Computed values

Q: What does r2SCAN meta-GGA give for CsZnIrF6 [Imma]?
A: The volume is 15.9 Å³/atom.

Q: What does r2SCAN+rVV10 give for KBiThS4 [Cmc21]?
A: The volume is 27.6 Å³/atom.

Q: What does r2SCAN meta-GGA give for Mg4Ni2PtO8 [I4/mmm]?
A: The volume is 10.0 Å³/atom.

Task: estimate the r2SCAN meta-GGA result for Pt2CuGa [Fm-3m].
Answer: volume 13.9 Å³/atom

Task: estimate the r2SCAN meta-GGA result for K3TlS2 [Pn-3m].
Answer: volume 33.3 Å³/atom

Task: estimate the r2SCAN meta-GGA result for Be2B2O5 [P21].
Answer: volume 7.1 Å³/atom

Q: What does DFT (PBE) give for Cs2SnBr6 [Fm-3m]?
A: The volume is 39.6 Å³/atom.

Q: What does r2SCAN+rVV10 give for NaBe2F5 [Cm]?
A: The volume is 11.0 Å³/atom.

Task: estimate the DFT (PBE) result for HfRuGe [P-62m].
Answer: volume 16.5 Å³/atom

Q: What does r2SCAN+U+rVV10 give for MnH3P2O8 [P-1]?
A: The volume is 11.1 Å³/atom.

Q: What does r2SCAN+rVV10 give for herbertsmithite (Cu3Zn(OH)6Cl2)?
A: The volume is 10.3 Å³/atom.
In the lab, it shows a volume of 10.51 Å³/atom (130 K, diffraction).

Q: What does r2SCAN meta-GGA give for CsZnAlSe3 [Pm]?
A: The volume is 28.9 Å³/atom.